Calculated properties

hexagonal Mn₂CSb (space group #194)
functional: SevenNet-0 (machine-learned potential)
remark: doubtful: it relaxed to a cell whose proportions differ from the given one's by over 8%
elastic constant C44: 12.55 GPa
Poisson's ratio (Voigt–Reuss–Hill average): 0.413
aggregate compressional wave velocity VP: 4.510 km s⁻¹
vt (polycrystal): 1.738 km s⁻¹
elastic Debye temperature θD: 255.6 K

trigonal Hf₃S₄Se₂ (space group #156)
functional: GW (G0W0@HSE06)
calculated minimum vertical band gap: 2.719 eV

tetragonal AlAsS₄ (space group #82)
functional: PBE0
calculated energy gap: 3.56 eV

tetragonal Ga₂Ni₂NbTa (space group #115)
functional: HSE06 hybrid DFT
ρ: 9.539 g/cm3
mean nearest-neighbor separation: 2.466 Å
mean nearest-neighbour (NN) distance of tantalum for a coordination number of 4: 2.466 Å
mean nearest-neighbour (NN) distance of niobium for a coordination number of 4: 2.467 Å

CsLaIn2Br6 (space group R3)
functional: evGW0@r²SCAN
calculated energy gap: 5.48 eV

tetragonal GaKO₂ (space group #122)
functional: r²SCAN+D3(BJ)
me*: 0.39 m₀

moganite (SiO₂)
functional: MACE-MPA-0 (machine-learned potential)
cell volume per atom: 13.8 Å³ per atom
experiment: volume 12.67 Å³/atom (298 K, diffraction)

Mg3HgS4 (space group Cmmm)
functional: evGW@r²SCAN
calculated minimum vertical band gap: 1.560 eV